[r2SCAN] KAg3Cd(CN)6 [C2, no. 5]: calculated minimum vertical gap between the valence and conduction bands = 3.26 eV
[r2SCAN] NaPa(AsO4)2 [I-4, no. 82]: calculated VBM–CBM gap = 3.01 eV
[r2SCAN] UNSe [R-3m, no. 166] (remark: the crystal is unstable): −ΔE_rxn with H2O(s) = 1.05 eV per molecule
[r2SCAN] KMgBi [P4/nmm, no. 129]: magnetization M = 0.00 μB per atom
[HSE06] BaMg2F6 [P-31m, no. 162]: calculated minimum vertical gap between the valence and conduction bands = 9.08 eV, mass per unit volume = 3.67 g/cm3, E_hull (compound itself excluded from the hull) = -3 meV per atom
[r2SCAN] ScMn6Sn6 [P6/mmm, no. 191]: formation enthalpy = -0.15 eV atom⁻¹
[r2SCAN] NaLiAl2S4 [Pc, no. 7]: magnetization M = 0.00 μB per atom
[r2SCAN linear response] inverse spinel NFO [Imma, no. 74], transition: Curie: linear-response spin-wave stiffness constant = 1423 meV Å²
[r2SCAN] MnPd2Cu [Fm-3m, no. 225]: mass per unit volume = 9.79 g/cm3, E_hull (compound itself excluded from the hull) = 14 meV per atom, cohesive energy (E_coh) = 4.18 eV atom⁻¹, N(EF) = 0.20 per eV per atom
[r2SCAN] Li2FeF4 [P-1, no. 2] (remark: the magnetic order is undecided): maximum on-site magnetic moment = 3.39 μ_B, saturation magnetisation μ_0M_s = 0.40 T, ferromagnetic stabilization energy relative to the lowest competing magnetic order = -11 meV per magnetic atom
[r2SCAN+rVV10] Pm3Ac2As2S2 [P-3m1, no. 164]: formation enthalpy = -1.84 eV atom⁻¹
[r2SCAN] Mg3Hf3Os2In2 [P4/mmm, no. 123]: mass per unit volume = 9.86 g/cm3, E_hull (compound itself excluded from the hull) = 61 meV per atom, cohesive energy (E_coh) = 4.87 eV atom⁻¹, N(EF) = 0.46 per eV per atom
[r2SCAN+rVV10] TlLuSe2 [P-3m1]: mass per unit volume = 8.04 g/cm3, cohesive energy (E_coh) = 4.60 eV atom⁻¹
[r2SCAN+rVV10] TlScTe2 [R-3m, no. 166]: formation enthalpy = -1.08 eV atom⁻¹
[PBE] MnSbO4 [P-1, no. 2]: formation enthalpy = -1.44 eV atom⁻¹
[HSE06] Na2CaHfO4 [C2/m, no. 12]: magnetization M = 0.00 μB per atom
[r2SCAN] monoclinic sodium hydroxide [P21/m, no. 11]: mass per unit volume = 2.16 g/cm3, cohesive energy (E_coh) = 3.52 eV atom⁻¹; vs measured: NaOH (Cmcm): density = 2.03 g/cm³, cohesive energy = 999.75 kJ/mol (298 K)
[r2SCAN+rVV10] CaCu2S2 [Pnnm, no. 58]: cell volume per atom = 17.7 A^3/atom
[r2SCAN+rVV10] diindium tritelluride [Pnnm, no. 58]: formation enthalpy = -0.38 eV atom⁻¹; vs measured: In2Te3 (ZnS type, F-43m): formation enthalpy = -199 kJ/mol (298 K)
[r2SCAN] Ba4Gd2Co2O11 [C2]: mass per unit volume = 6.04 g/cm3, cohesive energy (E_coh) = 5.63 eV atom⁻¹
[r2SCAN] SrGa2H2 [P-3m1, no. 164]: formation enthalpy = -0.52 eV atom⁻¹
[r2SCAN+rVV10] LiScBr4 [Pmc21, no. 26]: mass per unit volume = 3.88 g/cm3, E_hull (compound itself excluded from the hull) = 24 meV per atom, cohesive energy (E_coh) = 3.82 eV atom⁻¹
[r2SCAN+rVV10] orthorhombic barium fluoride [Pnma, no. 62]: bulk modulus K = 66 GPa; vs measured: bulk modulus = 79 GPa (PbCl2 type)
[r2SCAN+rVV10] PdPt2I6 [P-1, no. 2]: magnetization M = 0.00 μB per atom
[HSE06] TlCuO2 [Cmcm, no. 63]: calculated VBM–CBM gap = 1.27 eV
[r2SCAN+D4, harmonic] AuCl [Cmme]: lowest zone-centre optical mode frequency calculated with r2SCAN (negative if imaginary) = 64 cm^-1, max. phonon frequency at q = 0 (r2SCAN, without NAC) = 321 cm^-1, minimum r2SCAN phonon frequency at cell-doubling zone-boundary points (negative if imaginary) = 21 cm^-1, r²SCAN minimum phonon frequency (negative if imaginary, otherwise set to 0) = 0 cm^-1, highest lattice vibrational frequency from the r2SCAN meta-GGA = 335 cm^-1, mean vibrational frequency from the r²SCAN functional = 136 cm^-1
[r2SCAN+rVV10] TlLuBi2O4I2 [P4/mmm, no. 123]: mass per unit volume = 8.76 g/cm3, cohesive energy (E_coh) = 4.46 eV atom⁻¹
[r2SCAN] Na2Fe(SO4)2 [C2, no. 5]: cell volume per atom = 12.4 A^3/atom
[r2SCAN+rVV10] Na2LaSbSe4 [P2/m, no. 10]: magnetization M = 0.00 μB per atom
[r2SCAN] Ba3BiGaO3 [P63/m, no. 176]: calculated VBM–CBM gap = 1.45 eV
[r2SCAN] α-magnesium hydride: cell volume per atom = 10.0 A^3/atom; vs measured: volume = 10.27 Å³/atom (diffraction)
[HSE06] α-Zr2N2S: magnetization M = 0.00 μB per atom